| Crystal | Space group | System | Functional | Remark | Result | measured |
|---|---|---|---|---|---|---|
| Ge2SeSn4Te5 | P3m1 | - | PBE | - | a-axis lattice constant 4.368 Å; c-axis length 22.16 Å; mass per unit volume 6.063 g/cm^3; ⟨dNN⟩ 2.975 Å; smallest first-neighbour distance of tin 2.899 Å; longest Sn bond length in the first coordination shell 3.370 Å | - |
| B2C3Th3 | P2/m | -1% axial strain in the [001] direction | PBEsol | - | volume per atom 15.3 Å³ per atom | - |
| rock-salt RbBr | Fm-3m | - | PBE | - | static k value 5.7 | static permittivity 4.7 (NaCl type) |
| MgHgO2 | Amm2 | - | PBE | - | theoretical VBM–CBM gap 0.00 eV | - |
| Ca2GaO6Ta | I4/m | - | PBEsol | doubtful | electron band mass 0.82 m0 | - |
| ScBi2FeO6 | R3 | - | SevenNet-0 (machine-learned potential) | - | lowest zone-center optical phonon frequency (negative if imaginary) 74.60 cm⁻¹ | - |
| CoFeO6V2 | P-1 | - | PBE+U | - | volume per atom 11.7 Å³ per atom | - |
| MoNb2W2 | C2/m | (001) biaxial strain, ε = -2% | PET-OMAD-S (machine-learned potential) | - | E(ε) − E(0) 11.98 meV atom⁻¹; mean in-plane stress (negative in compression) -5.833 GPa | - |
| CsF5Pd2 | Imma | (001) biaxial strain, ε = +0.75% | PET-MAD-S 1.6 (machine-learned potential) | - | volume per atom 17.5 Å³ per atom | unstrained CsF5Pd2 (Imma): volume 17.03 Å³/atom (diffraction) |
| AlGa2N3 | R3 | - | r2SCAN+D3(BJ) | doubtful: it includes the strain energy of another functional's geometry | formation energy from the elements -0.98 eV/atom | - |
| Cl6Cs4Zn | Im-3m | pressurized to 1.5 GPa | PET-MAD-S 1.6 (machine-learned potential) | - | volume per atom 38.0 Å³ per atom | - |
| CoFe7 | C2/m | - | EAM (force field) | - | lowest zone-center optical phonon frequency (negative if imaginary) 81.16 cm⁻¹ | - |
| SSeV | P-6m2 | - | LDA | - | magnetic moment 0.14 Bohr magnetons per atom | - |
| CNNb2 | Imm2 | - | r²SCAN | - | density of electronic states g(E) within roughly 0.2 eV on either side of the Fermi level 0.517 states/eV per atom; ⟨vF⟩ 3.455 10⁵ m/s | - |
| CoFe | Cmme | - | EAM (force field) | - | volume per atom 11.4 Å³ per atom | CoFe (Pm-3m): volume 11.66 Å³/atom (diffraction) |
| CN2Sr6Te | P4/mmm | - | HSE06 | - | theoretical VBM–CBM gap 0.62 eV | - |